Simulation summary

Formula, Symmetry, Case, experiment, Method, Remark, Result
fluorite-type CoSi2, Fm-3m, "(111) surface, 6.1 Å film", -, MACE-MPA-0 (machine-learned potential), -, surface energy 1.47 J/m2
(0 0 1) CoNiGeSi surface, "P2₁/m, No. 11", 17.6 Å film, -, DFT (PBEsol), -, density of states within about 0.2 eV of the Fermi level 0.530 states/eV per atom
MoPt₂Si₃, "Pmc2₁, No. 26", -, -, DFT (r2SCAN), -, density of states within about 0.4 eV of the Fermi level 0.203 states/eV per atom
BiSbSeTe₂, "R3m, No. 160", -, -, PET-OMAD-S+D3(BJ) (machine-learned potential), -, elastic constant C44 45.72 GPa; Poisson's ratio (Hill average) 0.275
TiSn₂S₆, -, "Sn-site Sb (SbSn) in a sheet, 1 in 6", -, DFT (PBE), -, lattice constant a 3.606 Å; lattice constant b 19.03 Å; height between the outermost atoms 3.005 Å; mean distance from the doped site to its 6 nearest neighbours 2.584 Å; change in area per atom 0.269 %
Ag₂PdO₂, "Immm, No. 71", "neutral Pd-site vacancy (VPd), 35-atom cell, from the pure elements", -, WC, doubtful: it includes the strain energy of another functional's geometry, formation energy 1.66 eV
(0001) Pt₂Al₃ surface, "P3̄m1, No. 164", 5.2 Å film, -, DFT (PBEsol), -, density of states within about 0.2 eV of the Fermi level 0.318 states/eV per atom
Pd, -, "(10-10) film, about 9 Å thick, with Ni for the outermost Pd", -, WC, -, density of states within about 0.2 eV of the Fermi level 1.770 states/eV per atom; spin polarisation near the Fermi level -64.27 %; largest spin moment on one atom 0.848 μB
β-quartz silica, -, -, volume = 13.23 Å³/atom (diffraction), PBE+D3, -, volume 13.8 Å³/atom
GeBi₂Sb₂Te₇, "P3m1, No. 156", "neutral Te-on-Bi antisite defect (TeBi) (site 2 of 2), 36-atom cell, from the pure elements", -, PET-OMat-S (machine-learned potential), doubtful: it includes the strain energy of another functional's geometry, formation energy 1.01 eV
(112̄0) InAl₂Sb₃ surface, "P3m1, No. 156", 6.7 Å film, -, AM05, -, electron affinity 4.48 eV
VTaO₄, "I4₁md, No. 109", -, -, RPBE, doubtful: it includes the strain energy of another functional's geometry, formation energy -2.44 eV/atom